Computed values

- rhombohedral NaLiTa₂O₆ (sodium lithium tantalum oxide) (space group R3), Mg atom occupying a Na lattice site, 1 in 4: DFT (PBE) lattice constant a 5.359 Å, lattice constant c 13.89 Å, mean distance from the doped site to its 6 nearest neighbours 2.193 Å, change in volume per atom -1.455 %
- rhombohedral ordered Cd₀.₂Zn₀.₈Se(112̄0) surface (space group R3m), 6.1 Å film: DFT (PBE) electron affinity 3.63 eV
- cubic Li₃PO₄ (space group P4̄3n): HSE06@PBE computed widest gap near the Fermi level 7.408 eV, computed gap between filled and empty levels 7.408 eV [experiment: Li3PO4 (Pnma): optical gap 8.16 eV (single crystal, 293 K, optical absorption edge at K = 100 cm-1)]
- Sr3Ir2O7 (space group Ccce), neutral Ir vacancy, 48-atom cell, from the pure elements: DFT (PBE) (remark: doubtful: it includes the strain energy of another functional's geometry) defect formation energy 0.93 eV